Computed values

When BaPr4Cu4 (Immm) is calculated with r²SCAN+rVV10 (remark: 4f moments left out; the magnetic order is undecided), the maximum magnetic moment on an individual atom is 0.07 μ_B, the saturation magnetisation μ_0M_s is 0.03 T and the absolute DOS spin polarization at EF is 7 %.
We ran r²SCAN+rVV10 on RbBiO2 (C2/c) and found that its calculated density is 6.62 g/cm^3, its decomposition energy ΔEd (compound minus competing phases) is -26 meV per atom and its cohesive energy is 3.78 eV atom⁻¹.
When Ca2FeOsO6 (Pca2_1) is calculated with r²SCAN+U, the atomic volume is 11.4 Å3/atom.
When the (10-1) facet of Bi4As3Te (Pm) is calculated with r²SCAN+rVV10, the γ_surf is 0.39 J m⁻².
When CuBO2 (R-3m) is calculated with r²SCANh, the formation energy from the elements is -1.13 eV atom⁻¹.
When the (30-1) facet of Mg2Sn2As3P (C2) is calculated with r²SCAN+rVV10, the γ_surf is 0.82 J m⁻².
We ran r²SCAN on Ba4Ca2Sn9O24 (C2/m) and found that its calculated density is 5.75 g/cm^3, its decomposition energy ΔEd (compound minus competing phases) is 40 meV per atom and its cohesive energy is 5.11 eV atom⁻¹.
We ran r²SCAN on LiGaO2 (Pna21) and found that its shear modulus is 50 GPa and its Young's modulus (Y) is 129 GPa.
When the (110) facet of HfSn2Se4 (Pbam) is calculated with r²SCAN+rVV10, the γ_surf is 0.18 J m⁻².
We ran r²SCAN on Cu4TiSe4 (R3m) (temperature: 300) and found that its largest principal value of the r2SCAN BTE lattice thermal conductivity tensor at 300 K is 2.16 W/m·K, its average lattice thermal conductivity κL at 300 K without isotope scattering (Boltzmann transport equation, r2SCAN) is 1.99 W/m·K, its r2SCAN BTE 4ph share of heat-carrying phonon scattering at T = 300 K is 13.3 %, its phonon mean free path at 50% cumulative lattice thermal conductivity at 300 K (BTE, r2SCAN) is 72.8 nm, its lattice thermal conductivity along the a axis at 300 K from the Boltzmann transport equation with r2SCAN is 2.16 W/m·K and its component of the lattice thermal conductivity tensor along b at 300 K (DFT-r2SCAN, BTE) is 2.16 W/m·K.
We ran r²SCAN, without spin-orbit coupling, over all directions on CaAl2GeO6 (P2_1/c) and found that its conduction-band effective mass is 0.44 m_e.
We ran r²SCAN on KNa11Al4F24 (R3) and found that its atomic volume is 12.0 Å3/atom.
We ran r²SCAN on the (102) facet of ZnGeTe2 (I-42d) and found that its ionization potential (IP) is 4.77 eV.
We ran r²SCAN on Bi4Nb20O13 (P4/mmm) and found that its calculated density is 8.61 g/cm^3, its decomposition energy ΔEd (compound minus competing phases) is 76 meV per atom, its cohesive energy is 6.22 eV atom⁻¹ and its density of states at the Fermi energy is 0.39 per eV per atom.
When Hf2Al3 (Fdd2) is calculated with r²SCAN, the net magnetization is 0.00 Bohr magnetons per atom.
In experiments on AlO2H (Pmn21), the thermal conductivity is 10.9 W/(m K) (polycrystal, 295 K, time-domain thermoreflectance). When AlO2H (Pmn2_1) (temperature: 300) is calculated with Boltzmann equation in PET-MAD, on a structure that the potential relaxed and DFT didn't, the ratio of coherences' conductivity κC to total lattice thermal conductivity at 300 K (Boltzmann equation, machine-learned force field) is 1.00 %, the four-phonon scattering rate normalized to the total rate for heat-carrying phonons at 300 K (BTE with MLP force constants) is 4.0 %, the phonon MFP at 50% of cumulative κL at 300 K from the Boltzmann transport equation with an MLIP is 20.9 nm, the κ_lat (a axis, 300 K, MLIP-BTE) is 34.46 W/m·K, the κ_lat along the b axis at 300 K from the phonon Boltzmann equation with a machine-learned potential is 19.48 W/m·K and the κL along c at 300 K (MLIP-BTE) is 23.69 W/m·K.
Measurements on HfO2 (monoclinic, P21/c) find a thermal conductivity of 1.14 W/(m K). When HfO2 (hafnium oxide) (Pbcn) (temperature: 300, grain: 20) is calculated with Boltzmann equation in the hybrid HSE06, the orientationally averaged κph at T = 300 K from the BTE with HSE06 force constants is 14.36 W/m·K, the lowest directional lattice thermal conductivity at 300 K from the Boltzmann transport equation with HSE06 is 10.75 W/m·K, the HSE06 Boltzmann-transport lattice thermal conductivity anisotropy (highest/lowest direction) at 300 K is 1.52, the average fractional linewidth Γ/ω at T = 300 K from the HSE06 phonon BTE is 1.30 %, the off-diagonal share of the lattice thermal conductivity at 300 K in an HSE06 BTE calculation is 2.00 % and the orientation-averaged phonon thermal conductivity at 300 K for a crystallite size of 20 nm, calculated with the HSE06 hybrid functional is 5.4 W/m·K.
We ran r²SCAN's bands fitted to HSE06's (with spin-orbit coupling) on Cu2AgSnP7 (P21/m) (temperature: 600, bands: hse06, carriers: electrons, doping: 19) and found that its HSE06+SOC band gap of the bands used is 1.13 eV.
We ran r²SCAN on the (111) surface of LiNbIr6 (Fm-3m) and found that its γ_surf is 2.32 J m⁻².
When Dy2O3 (Ia-3) is measured, the bulk modulus is 150 GPa (293 K). We ran r²SCAN on Dy2O3 (dysprosium oxide) (R-3c) and found that its incompressibility is 153 GPa.
When Ag2AuGe2Si3P6 (I-42m) (temperature: 900, bands: hse06, carriers: holes, doping: 19) is calculated with AMSET without the carriers' screening of phonons (r²SCAN's bands fitted to HSE06's, with spin-orbit coupling), the hole mobility at 900 K (AMSET) is 45 cm²/(V s), the AMSET-calculated p-type mobility at 900 K along the axis with the second-highest mobility is 50 cm²/(V s), the relative contribution of polar optical phonons to hole scattering in the pure crystal at 900 K is 79 %, the polar optical phonon scattering rate of holes in the pure crystal at 900 K is 44.4 per ps, the μh (p = 10¹⁹ cm⁻³, 900 K, AMSET) is 40 cm²/(V s) and the AMSET electrical conductivity at 900 K for a hole concentration of 10¹⁹ cm⁻³ is 67 S/cm.
We ran r²SCAN on the (100) surface of CdTeSe (P213) and found that its ionization potential (IP) is 4.99 eV.
We ran HSE06 on MgPdCu2H4 (I-42m) and found that its calculated energy band gap is 0.87 eV.
Experiment gives Mg3N2 (Ia-3) a refractive index of 2.3 (film, at 886 nm, spectroscopic ellipsometry). When anti-bixbyite magnesium nitride is calculated with r²SCAN with independent particles and G0W0's gap, at long wavelengths, the Δn(ω→0) in the IPA is 0.000 and the n(0) (IPA) is 2.07.
When Hf3Sn5S12 (R-3m) is calculated with r²SCAN+rVV10, the intermediate principal plasma energy normalized to the largest is 1, the total solar absorptance of a smooth, flat surface is 67 %, the T_vis (daylight, 200 nm thick film) is 6 %, the plasmonic figure of merit −ε′/ε″ at 555 nm is 0.00, the reflectance (555 nm) is 21 % and the reflectivity difference ΔR between polarisations at λ = 555 nm is 17 points.
We ran r²SCAN on the (0001) surface of RbBiMo2O8 (P-3m1) (remark: may be polar) and found that its γ_surf is 0.60 J m⁻².
When CoNi4Be8 (R-3m) is calculated with PBEsol, the mean linear thermal expansion coefficient at 300 K (full QHA, PBEsol) is 11.0 ppm/K and the absolute ratio of negative- to positive-Grüneisen mode contributions to thermal expansion at 300 K (PBEsol) is 0.00 %.
When Th4CSe3 (R-3m) is calculated with r²SCAN, the calculated density is 9.98 g/cm^3, the decomposition energy ΔEd (compound minus competing phases) is 28 meV per atom, the cohesive energy is 6.34 eV atom⁻¹ and the density of states at the Fermi energy is 0.59 per eV per atom.
We ran r²SCAN on TiV3Ge2Si6 (C222) and found that its net magnetization is 0.00 Bohr magnetons per atom.
We ran r²SCAN on NbNF (I4_1md) and found that its maximum magnetic moment on an individual atom is 0.44 μ_B, its saturation magnetisation μ_0M_s is 0.27 T and its min(E_non-FM) − EFM is 11 meV per magnetic atom.
We ran full matrix elements in PBEsol, on HSE06's bands on LiAl3GeSb2 (P3m1) (carriers: holes) and found that its hole mobility calculated with full matrix elements is 620 cm²/(V s).
When BeZrN2 (P3m1) is calculated with a fit to the RPA's screening (on r²SCAN's bands), the screening parameter is 1.44 Å⁻¹.